Computed values

## trigonal SrW2Ni [P-3, No. 147]
the learned potential PET-OMat, at its own relaxed structure and not DFT's results
equilibrium volume predicted by a machine-learned interatomic potential: 25.42 Å³/atom
MLIP formation energy (MLIP-relaxed structures): 0.056 eV atom⁻¹
ML-potential decomposition energy (negative if stable, all structures relaxed with the same potential): 103 meV atom⁻¹

## orthorhombic Te2SO7 [Pmn21, No. 31]
the learned potential PET-MAD, at its own relaxed structure and not DFT's results
equilibrium volume predicted by a machine-learned interatomic potential: 14.78 Å³/atom
MLIP formation energy (MLIP-relaxed structures): -1.196 eV atom⁻¹
ML-potential decomposition energy (negative if stable, all structures relaxed with the same potential): -50 meV atom⁻¹
experimental value: volume 14.33 Å³/atom (diffraction)

## monoclinic SrLaAl [P2/m, No. 10]
the learned potential PET-MAD, at its own relaxed structure and not DFT's results
equilibrium volume predicted by a machine-learned interatomic potential: 35.82 Å³/atom
MLIP formation energy (MLIP-relaxed structures): -0.236 eV atom⁻¹
ML-potential decomposition energy (negative if stable, all structures relaxed with the same potential): 68 meV atom⁻¹

## triclinic Ag2SeO3 (silver(I) selenite) [P-1, No. 2]
the learned potential PET-MAD, at its own relaxed structure and not DFT's results
equilibrium volume predicted by a machine-learned interatomic potential: 15.37 Å³/atom
MLIP formation energy (MLIP-relaxed structures): -0.524 eV atom⁻¹
ML-potential decomposition energy (negative if stable, all structures relaxed with the same potential): 32 meV atom⁻¹
experimental value: Ag2SeO3 (P21/c): volume 14.53 Å³/atom (diffraction), formation enthalpy -365.2 kJ/mol (compiled table of standard thermodynamic values)

## trigonal Pd7Se6 [P-3m1, No. 164]
the learned potential PET-MAD, at its own relaxed structure and not DFT's results
equilibrium volume predicted by a machine-learned interatomic potential: 20.16 Å³/atom
MLIP formation energy (MLIP-relaxed structures): -0.311 eV atom⁻¹
ML-potential decomposition energy (negative if stable, all structures relaxed with the same potential): 71 meV atom⁻¹

## TaGa2Ge2 [Pmma]
the learned potential PET-MAD, at its own relaxed structure and not DFT's results
equilibrium volume predicted by a machine-learned interatomic potential: 18.63 Å³/atom
MLIP formation energy (MLIP-relaxed structures): -0.050 eV atom⁻¹
ML-potential decomposition energy (negative if stable, all structures relaxed with the same potential): 130 meV atom⁻¹

## V4MnIr [P3m1]
the learned potential PET-OMATPES, at its own relaxed structure and not DFT's results
equilibrium volume predicted by a machine-learned interatomic potential: 12.75 Å³/atom
MLIP formation energy (MLIP-relaxed structures): -0.368 eV atom⁻¹
ML-potential decomposition energy (negative if stable, all structures relaxed with the same potential): 80 meV atom⁻¹

## tetragonal BaAuInO4 [P41, No. 76]
the learned potential PET-MAD, at its own relaxed structure and not DFT's results
equilibrium volume predicted by a machine-learned interatomic potential: 16.70 Å³/atom
MLIP formation energy (MLIP-relaxed structures): -1.612 eV atom⁻¹
ML-potential decomposition energy (negative if stable, all structures relaxed with the same potential): 88 meV atom⁻¹

## Ba2Bi3 [Immm]
the learned potential PET-MAD, at its own relaxed structure and not DFT's results
equilibrium volume predicted by a machine-learned interatomic potential: 39.22 Å³/atom
MLIP formation energy (MLIP-relaxed structures): -0.961 eV atom⁻¹
ML-potential decomposition energy (negative if stable, all structures relaxed with the same potential): -23 meV atom⁻¹
experimental value: volume 38.43 Å³/atom (293 K, diffraction)

## orthorhombic MnAl2 [Immm, No. 71]
the learned potential PET-OMATPES, at its own relaxed structure and not DFT's results
equilibrium volume predicted by a machine-learned interatomic potential: 13.63 Å³/atom
MLIP formation energy (MLIP-relaxed structures): -0.238 eV atom⁻¹
ML-potential decomposition energy (negative if stable, all structures relaxed with the same potential): 54 meV atom⁻¹

## orthorhombic MgNiAl2 [Cmcm, No. 63]
the learned potential PET-OMATPES, at its own relaxed structure and not DFT's results
equilibrium volume predicted by a machine-learned interatomic potential: 15.48 Å³/atom
MLIP formation energy (MLIP-relaxed structures): -0.363 eV atom⁻¹
ML-potential decomposition energy (negative if stable, all structures relaxed with the same potential): 43 meV atom⁻¹

## RhZn3 [P63/mmc]
the learned potential PET-MAD, at its own relaxed structure and not DFT's results
equilibrium volume predicted by a machine-learned interatomic potential: 14.86 Å³/atom
MLIP formation energy (MLIP-relaxed structures): -0.301 eV atom⁻¹
ML-potential decomposition energy (negative if stable, all structures relaxed with the same potential): 99 meV atom⁻¹

## cubic Hg2Te [F-43m, No. 216]
the learned potential PET-MAD, at its own relaxed structure and not DFT's results
equilibrium volume predicted by a machine-learned interatomic potential: 30.92 Å³/atom
MLIP formation energy (MLIP-relaxed structures): 0.143 eV atom⁻¹
ML-potential decomposition energy (negative if stable, all structures relaxed with the same potential): 286 meV atom⁻¹

## tetragonal TaGa7 [P4/mmm, No. 123]
the learned potential PET-MAD, at its own relaxed structure and not DFT's results
equilibrium volume predicted by a machine-learned interatomic potential: 18.75 Å³/atom
MLIP formation energy (MLIP-relaxed structures): -0.045 eV atom⁻¹
ML-potential decomposition energy (negative if stable, all structures relaxed with the same potential): 74 meV atom⁻¹

## monoclinic SrInAlO4 [P21/c, No. 14]
the learned potential PET-OMATPES, at its own relaxed structure and not DFT's results
equilibrium volume predicted by a machine-learned interatomic potential: 14.97 Å³/atom
MLIP formation energy (MLIP-relaxed structures): -2.625 eV atom⁻¹
ML-potential decomposition energy (negative if stable, all structures relaxed with the same potential): 151 meV atom⁻¹

## triclinic LaBiZnO4 [P-1, No. 2]
the learned potential PET-MAD, at its own relaxed structure and not DFT's results
equilibrium volume predicted by a machine-learned interatomic potential: 14.73 Å³/atom
MLIP formation energy (MLIP-relaxed structures): -2.197 eV atom⁻¹
ML-potential decomposition energy (negative if stable, all structures relaxed with the same potential): 96 meV atom⁻¹

## orthorhombic TaGa2 [Cmmm, No. 65]
the learned potential PET-MAD, at its own relaxed structure and not DFT's results
equilibrium volume predicted by a machine-learned interatomic potential: 16.04 Å³/atom
MLIP formation energy (MLIP-relaxed structures): -0.186 eV atom⁻¹
ML-potential decomposition energy (negative if stable, all structures relaxed with the same potential): 97 meV atom⁻¹

## rhombohedral GaNbO2 [R-3m, No. 166]
the learned potential PET-MAD, at its own relaxed structure and not DFT's results
equilibrium volume predicted by a machine-learned interatomic potential: 13.17 Å³/atom
MLIP formation energy (MLIP-relaxed structures): -1.786 eV atom⁻¹
ML-potential decomposition energy (negative if stable, all structures relaxed with the same potential): 313 meV atom⁻¹

## orthorhombic Ba2Sr2BeO5 [C2221, No. 20]
the learned potential PET-MAD, at its own relaxed structure and not DFT's results
equilibrium volume predicted by a machine-learned interatomic potential: 17.29 Å³/atom
MLIP formation energy (MLIP-relaxed structures): -2.865 eV atom⁻¹
ML-potential decomposition energy (negative if stable, all structures relaxed with the same potential): 79 meV atom⁻¹

## orthorhombic Y2TeO6 [P212121, No. 19]
the learned potential PET-MAD, at its own relaxed structure and not DFT's results
equilibrium volume predicted by a machine-learned interatomic potential: 13.24 Å³/atom
MLIP formation energy (MLIP-relaxed structures): -2.776 eV atom⁻¹
ML-potential decomposition energy (negative if stable, all structures relaxed with the same potential): -121 meV atom⁻¹
experimental value: volume 13.08 Å³/atom (293 K, diffraction)

## monoclinic Ga2Hf2O7 [Pc, No. 7]
the learned potential PET-MAD, at its own relaxed structure and not DFT's results
equilibrium volume predicted by a machine-learned interatomic potential: 13.60 Å³/atom
MLIP formation energy (MLIP-relaxed structures): -2.338 eV atom⁻¹
ML-potential decomposition energy (negative if stable, all structures relaxed with the same potential): 690 meV atom⁻¹

## rhombohedral Rh2TiS5 [R-3c, No. 167]
the learned potential PET-MAD, at its own relaxed structure and not DFT's results
equilibrium volume predicted by a machine-learned interatomic potential: 17.65 Å³/atom
MLIP formation energy (MLIP-relaxed structures): -0.890 eV atom⁻¹
ML-potential decomposition energy (negative if stable, all structures relaxed with the same potential): 68 meV atom⁻¹

## rhombohedral PtP2 (platinum diphosphide) [R-3m, No. 166]
the learned potential PET-MAD, at its own relaxed structure and not DFT's results
equilibrium volume predicted by a machine-learned interatomic potential: 17.29 Å³/atom
MLIP formation energy (MLIP-relaxed structures): -0.553 eV atom⁻¹
ML-potential decomposition energy (negative if stable, all structures relaxed with the same potential): 239 meV atom⁻¹
experimental value: PtP2 (Pa-3): volume 15.40 Å³/atom (diffraction)

## Ag4CoS3 [Pc]
the learned potential PET-OMATPES, at its own relaxed structure and not DFT's results
equilibrium volume predicted by a machine-learned interatomic potential: 18.13 Å³/atom
MLIP formation energy (MLIP-relaxed structures): -0.205 eV atom⁻¹
ML-potential decomposition energy (negative if stable, all structures relaxed with the same potential): 37 meV atom⁻¹